ordered Mg0.5Zn0.5SnTe2 (C2/m) was studied in r2SCAN+SOC (remark: doubtful: it includes the strain energy of another functional's geometry), where its formation energy equals -0.39 eV/atom.

Cu2HgSiSe4 (I-42m) was studied in r2SCAN, where its formation energy equals -0.36 eV/atom.

TaAgAl2 (P4/mmm) was studied in r2SCAN, where its volume equals 16.4 Å³/atom.

Within PBEsol+D3, wurtzite InP (P6_3mc) is found to have a calculated band gap of 0.74 eV. When InP (P63mc) is measured, the band gap is 1.42 eV (nanostructure, 300 K, photoluminescence).

Al4NAs3 (Amm2) (+3% (010) biaxial strain) was studied in HSE06, where its volume equals 20.0 Å³/atom.

Ba2MgBi2 (Cmc2_1) was studied in vdW-DF-cx (remark: doubtful: it includes the strain energy of another functional's geometry), where its formation energy equals -0.93 eV/atom.

ZrCoNiSi2 (I-4m2) (ε_[001] = -1%, uniaxial) was studied in PBEsol, where its lowest optical phonon at the zone centre (negative if imaginary) equals 172.6 cm⁻¹.

ordered In0.5Ga0.5 (P-6m2) was studied in r2SCAN, where its volume equals 22.6 Å³/atom.

Within r2SCAN, PdCuNiSn2 (P3m1) is found to have a density of states within about 0.2 eV of the Fermi level of 0.322 states/eV per atom.

Within HISS, Fe2PtPd (P4/mmm) (+1.6% (001) biaxial strain) (remark: doubtful: it relaxed to a cell whose proportions differ from the given one's by over 8%) is found to have a calculated band gap of 0.00 eV.

Within HSE06, SrHfO3 (Cmcm) (+3% biaxial strain in the (001) plane) is found to have a calculated band gap of 4.53 eV. Experiment gives unstrained SrHfO3 (cubic perovskite, Pm-3m) a band gap of 6.1 eV.

Within TM, TaZr2Mn (Immm) is found to have a density of states within about 0.2 eV of the Fermi level of 0.963 states/eV per atom and a mean Fermi velocity of 3.482 10⁵ m/s.